Simulation summary

tetragonal Ge9Sn [I-4] was studied in DFT-PBEsol, where its volume equals 24.0 A^3/atom.
Within DFT-r2SCAN, monoclinic MgBe2S3 [Cc] is found to have a volume of 16.9 A^3/atom.
orthorhombic Ta5Nb3N8 [Amm2] was studied in TM, where its volume equals 10.6 A^3/atom.
Within DFT-PBEsol, monoclinic C4H7I2NS2 [Cc] (uniaxial strain ε = +1.6% along [010]) is found to have a volume of 15.5 A^3/atom. Experiment gives unstrained C4H7I2NS2 (Cc) a volume of 15.58 Å³/atom (293 K, diffraction).
orthorhombic lanthanum lutetium oxide (LaLuO3) [Imma] was studied in MACE-MPA-0 (machine-learned potential), where its volume equals 14.8 A^3/atom.
Within DFT-PBEsol, rhombohedral thallium hexafluoroantimonate (TlSbF6) [R-3m] (input structure in space group R-3m) is found to have a volume of 16.7 A^3/atom.
Within HSEsol, Y4Hf3 [I4/mmm] (remark: doubtful: it relaxed to a cell whose proportions differ from the given one's by over 8%) is found to have a volume of 27.5 A^3/atom.
Within DFT-PBEsol, hexagonal VPtAl [P6_3/mmc] (spin polarisation off) is found to have a volume of 14.1 A^3/atom.
Within DFT-PBEsol, tetragonal VMo5Si2 [P-4m2] is found to have a volume of 14.1 A^3/atom.
Within DFT-PBEsol, tetragonal SiSn [I-4] (biaxial ε_∥ = +1.6%, (001) plane) is found to have a volume of 27.1 A^3/atom.
Within DFT-r2SCAN, monoclinic Hf3Nb2N5 [C2/m] is found to have a volume of 11.3 A^3/atom.
Within DFT-PBEsol, tetragonal ScCrO4 [I4_1/amd] (input cell in Fddd, No. 70) is found to have a volume of 11.5 A^3/atom.
Within DFT-HSE06, tetragonal K2AgBr7 [I4/mmm] is found to have a volume of 36.8 A^3/atom.
monoclinic thiourea (CH4N2S) [P2_1/c] (under 8 GPa pressure) was studied in r2SCAN+D4, where its volume equals 8.8 A^3/atom. As measured, CH4N2S (P21/c) at ambient pressure has a volume of 11.88 Å³/atom (diffraction).
orthorhombic tantalum(V) nitride (uniaxial strain ε = -1.5% along [001]) was studied in DFT-r2SCAN, where its volume equals 12.7 A^3/atom. In the lab, unstrained Ta3N5 (Cmcm) shows a volume of 12.82 Å³/atom (diffraction).
BaCo2As2 [I4/mmm] was studied in DFT-r2SCAN, where its volume equals 19.3 A^3/atom.
C2H6N4Se2 [P21/c] was studied in PET-MAD-S 1.6+D3(BJ) (machine-learned potential), where its volume equals 11.0 A^3/atom.
orthorhombic Co5Si [Cmmm] was studied in DFT-PBEsol, where its volume equals 10.3 A^3/atom.
Within DFT-r2SCAN, monoclinic Zr2CoGe [P2_1/m] is found to have a volume of 17.8 A^3/atom.
Within optPBE-vdW, HfTiPt9In [I4/mmm] (at 4 GPa) is found to have a volume of 16.0 A^3/atom.
Within EAM (force field), orthorhombic CoNi4Ag3 [Cmmm] is found to have a volume of 13.7 A^3/atom.
triclinic Rb2Al2Se3S [P1] (under 1 GPa pressure) was studied in DFT-r2SCAN, where its volume equals 29.5 A^3/atom.
cubic Hf4B3C [Pm-3m] was studied in DFT-r2SCAN, where its volume equals 13.6 A^3/atom.
triclinic SrCaAg2O4 [P-1] was studied in DFT-r2SCAN, where its volume equals 14.4 A^3/atom.
Within PET-MAD-S 1.6+D3(BJ) (machine-learned potential), cubic Na3TeF [Pm-3m] (biaxial ε_∥ = +1%, (001) plane) is found to have a volume of 19.6 A^3/atom.
tetragonal TiVO4 [I4_1md] (uniaxial strain ε = +2% along [100]) was studied in DFT-r2SCAN, where its volume equals 10.3 A^3/atom.
monoclinic C3ClN [P2_1/m] was studied in r2SCAN+D3(BJ), where its volume equals 17.1 A^3/atom.
Pt16BiP [C2/m] was studied in DFT-PBEsol, where its volume equals 15.6 A^3/atom.
Within DFT-PBEsol, rhombohedral Bi2RuTiO6 [R-3m] (under 3 GPa pressure) is found to have a volume of 12.1 A^3/atom.
V3Rh2Pt [P4/mmm] was studied in DFT-PBEsol, where its volume equals 13.4 A^3/atom.
Within CHGNet 0.3.0 (machine-learned potential), K2NiF4-type Ca2GeO4 [I4/mmm] (-0.75% biaxial strain in the (100) plane) is found to have a volume of 12.0 A^3/atom. In the lab, unstrained Ca2GeO4 (Pnma) shows a volume of 14.46 Å³/atom (295 K, diffraction).
Within DFT-r2SCAN, ThCr2Si2-type BaRu2As2 [I4/mmm] is found to have a volume of 21.5 A^3/atom.